First-principles data

DFT (LDA) run on Mn₃WN₄ (Pmn2₁, orthorhombic), compare: mixture finished: DFT-LDA bandgap E_g = 0.00 eV
r2SCAN+rVV10 run on TlO(OH) (Pnma) finished: shear modulus = 27 GPa, Young's modulus = 75 GPa
r2SCAN+rVV10 run on Sr₃SnS₄ (Pmmm, orthorhombic) finished: incompressibility = 56 GPa
DFT-r2SCAN run on TaCu3Po3Se (R3m), (0001) surface finished: surface energy σ = 0.46 J m⁻²
r2SCAN+rVV10 run on Cd31CmPTe23S8 (Cm) finished: crystal density = 5.66 g/cm³, formation energy ΔE_cp relative to the most competing phases = 36 meV atom⁻¹, E_coh = 2.64 eV atom⁻¹
DFT-r2SCAN run on Ni₅Sn₁₂ (P4/mmm, tetragonal) finished: formation enthalpy = -0.09 eV atom⁻¹
DFT-r2SCAN run on Ca4Ta2O9 (P-3c1) finished: incompressibility = 128 GPa
DFT-r2SCAN run on Mg₂Zn(0001) surface (P6₃/mmc, hexagonal) finished: surface energy σ = 0.67 J m⁻²
DFT-r2SCAN run on Hf2GeN4 (Fd-3m) finished: atomic volume = 12.2 Å^3/atom
DFT-r2SCAN run on LiMgAu(110) surface (F4̄3m, cubic) finished: WF = 3.44 eV
an optimally tuned hybrid (PBE-based) run on Al₃F₁₁ (P2₁/c, monoclinic) finished: calculated difference between the minimum direct gap and the fundamental gap with the optimally tuned hybrid functional = 0.04 eV, tuned short-range Fock exchange fraction α = 49.3 %, quadratic spread of the Wannier function used to tune the functional = 0.52 Å²
DFT-r2SCAN run on Ni3P (I4/m) finished: atomic volume = 10.9 Å^3/atom [experiment: Ni3P (I-4): volume = 10.98 Å³/atom (diffraction)]